First-principles data

Task: estimate the mTASK result for AsFI₂ in Cm.
Answer: calculated band gap 2.79 eV

Task: estimate the HSE result for Al₄Au₂PtPdCa₂ in Amm2.
Answer: calculated band gap 0.00 eV

Q: What does HSE give for MgCuSTe in P4/mmm (at 4.5 GPa)?
A: The calculated band gap is 0.00 eV.

Q: What does HSE12s give for Re2CrMn3 in R-3m?
A: The calculated band gap is 0.00 eV.

Task: estimate the HSE03 result for Co₄Sc₅Ge in P4/mmm.
Answer: calculated band gap 0.00 eV

Q: What does MS-PBEl give for Nb₄B₂GeSe in P-6m2 (on the lattice of Nb4B2SnSe)?
A: The calculated band gap is 0.00 eV.

Task: estimate the rVV10 result for ordered Zn₀.₂₅Hg₀.₇₅P₂ in C2/m (+1.5% biaxial strain in the (100) plane).
Answer: calculated band gap 0.00 eV

Q: What does vdW-DF-C09 give for ZnBiPTe in R-3m (on the lattice of YZnPTe)?
A: The calculated band gap is 0.31 eV.

Task: estimate the TM result for RuIr₅Ta₂Ge₄ in I4/mmm (on the lattice of Ta2Ir5RuSi4).
Answer: calculated band gap 0.00 eV

Q: What does vdW-DF3-opt1 give for Ni₄Ti₃Ge₄ in Immm (+1% biaxial strain in the (001) plane, other dimensions held)?
A: The calculated band gap is 0.00 eV.

Task: estimate the r2SCAN+D3(BJ) result for tantalum(IV) selenide in R-3m (+1.6% biaxial strain in the (0001) plane, other dimensions held).
Answer: calculated band gap 0.00 eV
Experiment gives unstrained TaSe2 (2H, P63/mmc) a band gap of 0 eV (a metal, no gap).

Q: What does HISS give for CuNi₃Co₃ in Cm?
A: The calculated band gap is 0.00 eV.

Task: estimate the LAK result for V₂RbCsN₄ in F-43m (-1.2% biaxial strain in the (001) plane).
Answer: calculated band gap 0.95 eV

Q: What does SCAN give for SrZrFe4Ge4 in C2/m (no spin)?
A: The calculated band gap is 0.00 eV.

Task: estimate the HSE06+D3 result for C2Br6Zn in P21/c (at 2 GPa).
Answer: calculated band gap 3.40 eV

Task: estimate the BLYP result for OsNaCsO₄ in I-4.
Answer: calculated band gap 1.03 eV

Q: What does LDA give for WNb₃CN₂ in Imm2?
A: The calculated band gap is 0.00 eV.

Task: estimate the HSE result for ilmenite-type zinc metasilicate (+2.4% uniaxial strain along [0001]).
Answer: calculated band gap 5.62 eV

Q: What does HSE06+D3 give for C₆H₁₀S₂ in P2₁/c (-0.75% biaxial strain in the (001) plane)?
A: The calculated band gap is 4.70 eV.

Task: estimate the HSE result for TiZr₃Se in Pm-3m.
Answer: calculated band gap 0.00 eV

Q: What does LDA give for arsenic monoselenide in P2₁/c (at 4 GPa)?
A: The calculated band gap is 0.53 eV.
In the lab, AsSe (amorphous) at ambient pressure shows an optical gap of 1.55 eV (298 K, photon energy where absorption coefficient is about 8 cm-1, optical transmission).

Q: What does GGA-PBEsol give for SrAg2Sn3 in P6/mmm (on the lattice of SrAg2Al3)?
A: The calculated band gap is 0.00 eV.

Q: What does r²SCAN give for CoPdO₂ delafossite (+2% uniaxial strain along [0001])?
A: The calculated band gap is 0.00 eV.
In experiments on unstrained CoPdO2 (R-3m), the band gap is 0 eV (a metal, no gap).

Task: estimate the r²SCAN result for AlErSi₂ in P-3m1.
Answer: calculated band gap 0.00 eV

Q: What does rev-vdW-DF2 give for C₄H₆Cl₁₀Ge₄ in P-1 (on the lattice of C4H6Cl10Si4)?
A: The calculated band gap is 3.89 eV.

Q: What does BEEF-vdW give for ZrMnSc₂O₆ in R3?
A: The calculated band gap is 2.02 eV.

Task: estimate the HSE03 result for SnGaAuSe₄ in I-4.
Answer: calculated band gap 1.18 eV

Task: estimate the HISS result for Pd₃Ta in Pmmn (on the lattice of TaNi3).
Answer: calculated band gap 0.00 eV

Q: What does HSE06+D3 give for C₉H₆AuClN₃PS₃ in P-1 (at 6 GPa)?
A: The calculated band gap is 3.52 eV.

Task: estimate the DD-r2SCANH result for cubic SrTiO3 in Pm-3m (+2.4% biaxial strain in the (111) plane, other dimensions held).
Answer: calculated band gap 3.55 eV
Experiment gives unstrained SrTiO3 (Pm-3m) a band gap of 3.2 eV (bulk).

Task: estimate the HSE result for CuTa₅ in C2/m.
Answer: calculated band gap 0.00 eV

Q: What does GGA-PBEsol give for MnCaAsH in P4/nmm (at 10 GPa)?
A: The calculated band gap is 0.00 eV.